DFT results

We ran PET-MAD-S 1.6+D3(BJ) (machine-learned potential) on KRbLiVTe4 (I-4) and found that its ΔEf is -0.8 eV per atom. When Zn6S3Se2Te (#157) is calculated with PET-OMat-S (machine-learned potential), the ΔEf is -0.7 eV per atom. We ran PBEsol on Au2MgZnAs2 (#115) and found that its ΔEf is -0.1 eV per atom. When SnSTe (#156) is calculated with rVV10, the ΔEf is -0.2 eV per atom. When HgBe2S2Se (#160) is calculated with PBEsol, the ΔEf is -0.6 eV per atom. When BeCu2GeSe4 (#121) is calculated with vdW-DF3-opt2, the ΔEf is -0.3 eV per atom. When SrLaAg2Si2 (P-3m1) is calculated with SevenNet-0 (machine-learned potential), the ΔEf is -0.5 eV per atom. We ran HSE06 on TiAgCl6 (P-1) (remark: doubtful: it relaxed to a cell whose proportions differ from the given one's by over 8%) and found that its ΔEf is -1.1 eV per atom. When HgPb2I4 (C2/m) is calculated with rSCAN (remark: doubtful: it includes the strain energy of another functional's geometry), the ΔEf is -0.7 eV per atom. When Sb2Te (P4/nmm) is calculated with PET-OMAD-S (machine-learned potential) (remark: doubtful: it includes the strain energy of another functional's geometry), the ΔEf is 0.2 eV per atom. We ran SevenNet-l3i5 (machine-learned potential) on BaSnS3 (#12) and found that its ΔEf is -1.1 eV per atom. When MgZnSe2 (R3m) is calculated with optB88-vdW (remark: doubtful: it includes the strain energy of another functional's geometry), the ΔEf is -1.0 eV per atom. We ran PET-OMat-S (machine-learned potential) on BaSrAuAg (#216) and found that its ΔEf is -0.5 eV per atom. We ran PBEsol on Pb4SeTe3 (Cmmm) and found that its ΔEf is -0.4 eV per atom. We ran vdW-DF3-opt2 on TaS2IBr (#2) and found that its ΔEf is -1.0 eV per atom. When CuAgCdSnSTe3 (#1) is calculated with r2SCAN, the ΔEf is -0.3 eV per atom. When Li2MgZnAs2 (#115) ((1+1) SL) is calculated with LDA (remark: doubtful: it includes the strain energy of another functional's geometry), the ΔEf is -0.6 eV per atom. We ran PBEsol on ZnCd3SSe2Te (P1) and found that its ΔEf is -0.5 eV per atom. We ran optB86b-vdW on Ba2Al3Ge (#187) (remark: doubtful: it includes the strain energy of another functional's geometry) and found that its ΔEf is -0.4 eV per atom. When WRh2Cu (#47) is calculated with r²SCAN+D3(BJ)-ATM, the ΔEf is -0.1 eV per atom. When MgWRu2 (#123) is calculated with HSE06 (remark: doubtful: it includes the strain energy of another functional's geometry), the ΔEf is -0.2 eV per atom. When Mg3Hg2SSe4 (#160) is calculated with PBEsol, the ΔEf is -0.8 eV per atom. We ran LAK on PdAu2Zn2 (#166) (remark: doubtful: it includes the strain energy of another functional's geometry) and found that its ΔEf is -0.3 eV per atom. We ran RPA@r²SCAN on WC2 (#166) and found that its ΔEf is 1.2 eV per atom. We ran r²SCAN+D3(BJ) on ZrPtSe2Te2 (#156) and found that its ΔEf is -0.9 eV per atom. We ran SevenNet-l3i5 (machine-learned potential) on BaY2S3 (#164) and found that its ΔEf is -2.0 eV per atom. We ran AM05 on Nb2GaSb3 (#115) (remark: doubtful: it includes the strain energy of another functional's geometry) and found that its ΔEf is -0.3 eV per atom. We ran SOGGA on HfPd (P4/nmm) and found that its ΔEf is -0.6 eV per atom. Experimentally, HfPd (Cmcm) has a formation enthalpy of -134.8 kJ/mol, or -0.6986 eV/atom (high-temperature mixing calorimetry at 1400 K). We ran PET-OMat-S (machine-learned potential) on Zr2V2CN3 (#65) and found that its ΔEf is -1.2 eV per atom. When K4InI4Br (#8) is calculated with WC (remark: doubtful: it includes the strain energy of another functional's geometry), the ΔEf is -1.4 eV per atom. When BeNa2SnS4 (I-4) is calculated with optB88-vdW, the ΔEf is -1.1 eV per atom. When Sc4MgAg (#123) is calculated with AM05, the ΔEf is -0.1 eV per atom.